W4Fe (I4/m), using the Cr4Fe cell parameters by DFT-PBEsol → theoretical energy band gap 0.00 eV
Lu2IrCo (P4/mmm), at 5 GPa by DFT-PBEsol → theoretical energy band gap 0.00 eV
CaB2Te4 (I4/m) by RS-DDH → theoretical energy band gap 1.26 eV
Co4Ni2Pd3 (Immm) by DFT-PBEsol → theoretical energy band gap 0.00 eV
InZrN2 (R-3m) by MS-B86bl → theoretical energy band gap 0.00 eV
Bi2SO5 (P1), at 7.5 GPa by LC-ωPBE → theoretical energy band gap 8.05 eV
Lu4Ge3 (I-43d), at 1.5 GPa by DFT-PBEsol → theoretical energy band gap 0.00 eV
Pb3HgS4 (P4/mmm) by DFT-HSE06 → theoretical energy band gap 0.00 eV
full-Heusler CrCo2Ge, -4.5% biaxial strain parallel to (110), zero out-of-plane strain by DFT-PBEsol → theoretical energy band gap 0.00 eV
NaLi2WF6 (R-3) by r2SCAN+rVV10 (remark: doubtful: a missing or small moment may come from starting with too little spin, or none) → theoretical energy band gap 0.00 eV
In5GaN5As (Cm), +2% isotropic strain within the (001) plane by DFT-HSE06 → theoretical energy band gap 0.00 eV
Sc2HfZr3Zn6 (I4mm), +2% isotropic strain within the (001) plane by AM05 → theoretical energy band gap 0.00 eV
VCr7 (I4/mmm), at 4 GPa by r2SCAN+rVV10 → theoretical energy band gap 0.00 eV
Cs2Cu2HfSe4 (C2) by DFT-PBEsol (remark: doubtful: it relaxed to a cell whose proportions differ from the given one's by over 8%) → theoretical energy band gap 0.14 eV
CaZnOS (Cmc2_1) by DFT-HSE06 → theoretical energy band gap 4.04 eV; vs experimental value: CaZnOS (P63mc): band gap 3.7 eV (experimental value quoted from Sambrook et al. 2007)
HfPtCuIn (P4/nmm) by DFT-r2SCAN → theoretical energy band gap 0.00 eV
Sc3Ni2Cu (P-3m1) by DFT (LDA) → theoretical energy band gap 0.00 eV
Li2AgSb (Amm2) by DFT-HSE06 → theoretical energy band gap 0.00 eV
Pt8SeS7 (P1) by DFT-HSE06 → theoretical energy band gap 1.22 eV
tetragonal CHN (I4mm), at 0.5 GPa by HSE06+D3 → theoretical energy band gap 8.22 eV
ZrTi3Se12 (Cm), [100] axis strained by +1%, remaining dimensions unchanged by HSE06+D3 → theoretical energy band gap 0.78 eV
Sr3Lu2O5Te (P4/mmm), using the Sr3Sc2O5Te cell parameters by AM05 → theoretical energy band gap 2.05 eV
CTe2 (Cmce) by r2SCAN+rVV10 → theoretical energy band gap 1.09 eV
Fe2GaC (P-6m2), -3% isotropic strain within the (10-10) plane by DFT-HSE06 → theoretical energy band gap 0.00 eV